Calculated properties

Q: What does PBEsol give for Fe4Pt (space group I4/mmm, #139)?
A: The largest atomic spin magnetic moment is 2.731 μB.

Task: estimate the PBEsol result for NaNbO3 (space group Amm2, #38) (-2% uniaxial strain along [010]).
Answer: average volume per atom 12 Å³/atom
Experiment gives unstrained NaNbO3 (Pbcm) a volume of 11.92 Å³/atom (diffraction).

Task: estimate the PBE+D3(BJ) result for alpha-V2O5 (at 1 GPa) (remark: without LO-TO splitting).
Answer: highest optical phonon frequency at Γ 1029 cm-1
Experiment gives V2O5 (layered V2O5 (PDF 41-1426), Pmmn) at ambient pressure a highest zone-centre phonon of 996 cm⁻¹ (powder, operando Raman spectroscopy).

Q: What does PET-OMAD-S (machine-learned potential) give for Au3Cd (space group Pm-3m, #221) (at 6 GPa)?
A: The average volume per atom is 17 Å³/atom.
As measured, Au3Cd (P4/mmm) at ambient pressure has a volume of 17.46 Å³/atom (diffraction).

Task: estimate the PBE+D3(BJ) result for InGaSSe (space group R3m, #160) (+0.8% biaxial strain in the (0001) plane).
Answer: unit-cell parameter a 3.850 Å, unit-cell parameter c 23.86 Å, mass density 4.806 g/cc, average nearest-neighbour interatomic distance 2.515 Å, shortest S–neighbor distance in the first coordination shell 2.530 Å and longest center-to-vertex distance in the S coordination polyhedron 2.530 Å

Task: estimate the PBEsol result for Fe3Co2 (space group Fmmm, #69) (+2% biaxial strain in the (100) plane).
Answer: net spin moment 2.1 μ_B/atom

Q: What does PBE give for ZnSiN2 (space group P3m1) (+2.4% biaxial strain in the (0001) plane, other dimensions held)?
A: The strain energy is 14.87 meV/atom and the half-trace of the in-plane stress tensor (compression negative) is 8.919 GPa.

Q: What does PBEsol give for ZnS (space group P6222, #180) (remark: without LO-TO splitting)?
A: The highest optical phonon frequency at Γ is 336 cm-1.
When ZnS (F-43m) is measured, the highest zone-centre phonon is 278 cm⁻¹ (at 16 K, by Raman scattering).

Task: estimate the PBE result for Co2AgCu (space group P-6m2, #187).
Answer: mean ρ_0 × λ over crystal directions 7.628 10⁻¹⁶ Ω m², resistivity–mean free path product in the basal plane 6.229 10⁻¹⁶ Ω m² and product of resistivity and electron mean free path along the c direction 13.85 10⁻¹⁶ Ω m²

Task: estimate the rVV10 result for Mo2SeTe3 (space group P3m1, #156).
Answer: average volume per atom 25 Å³/atom

Q: What does PW91 give for alpha-cristobalite SiO2 (space group P41212)?
A: The calculated bandgap is 5.6 eV.
As measured, SiO2 (hexagonal, P3121) has a band gap of 8.9 eV (direct).

Task: estimate the EAM (force field) result for PdMg2 (space group Fm-3m, #225).
Answer: lowest zone-center optical phonon frequency (negative if imaginary) 210.4 cm-1

Q: What does HSE06@PBE give for Ag3ClBr2 (space group P-6m2, #187)?
A: The calculated E_g (direct) is 2.179 eV.

Task: estimate the PBE result for HfN (space group P63/mmc, #194) (started as P63/mmc).
Answer: ΔE_f -1.7 eV/atom
In experiments on HfN (NaCl type, Fm-3m), the formation enthalpy is -369.4 kJ/mol.

Q: What does PBE give for InGa2Al3N6 (space group Cm, #8) (+2.4% biaxial strain in the (010) plane)?
A: The longest center-to-vertex distance in the Ga coordination polyhedron is 2.087 Å and the (010) out-of-plane strain is -1.296 %.

Task: estimate the rVV10 result for Bi5PSe3Te3 (space group P3m1) (remark: doubtful: the gap is so narrow that the bands may be crossed or inverted).
Answer: calculated E_g (direct) 0.123 eV

Q: What does PBEsol give for Mn3Fe3Pb2 (space group P-6m2, #187) (on the lattice of Mn3Fe3Sn2)?
A: The net spin moment is 1.4 μ_B/atom.

Task: estimate the PBEsol result for wurtzite AlAs (on the lattice of GaAs).
Answer: single-crystal elastic constant C33 151.0 GPa and single-crystal elastic constant C44 30.65 GPa

Task: estimate the PBEsol result for rock-salt InP (space group Fm-3m).
Answer: mass density 5.959 g/cc, average nearest-neighbour interatomic distance 2.728 Å, unit-cell parameter a 5.457 Å and P-site bond length averaged over the 6 nearest neighbours 2.728 Å
Experimentally, InP (cubic -43m, F-43m) has a density of 4787 kg/m³.

Q: What does PBEsol give for MgCoGeO4 (space group Imma) (+1% biaxial strain in the (010) plane)?
A: The average volume per atom is 10 Å³/atom.

Task: estimate the LDA result for LiTi3S6 (space group P-3m1, #164).
Answer: DOS within ~0.2 eV of E_F 0.369 states/eV per atom

Q: What does PBE give for Co2PdNi4 (space group R-3m, #166) (+1.2% biaxial strain in the (0001) plane)?
A: The DOS within ~0.2 eV of E_F is 1.412 states/eV per atom, the spin polarisation of the electronic states near the Fermi level is -75.49 %, the largest atomic spin magnetic moment is 1.817 μB, the strain energy is 3.926 meV/atom and the half-trace of the in-plane stress tensor (compression negative) is 4.434 GPa.

Q: What does PET-OMAD-S (machine-learned potential) give for AuCuSn2 (space group P-3m1, #164) (+3% uniaxial strain along [0001], other dimensions held)?
A: The strain energy is 7.990 meV/atom and the σ_uniaxial (tensile > 0) is 3.987 GPa.

Task: estimate the PBEsol result for alpha-Ga2O3 (+1% biaxial strain in the (0001) plane).
Answer: lowest zone-center optical phonon frequency (negative if imaginary) 148.6 cm-1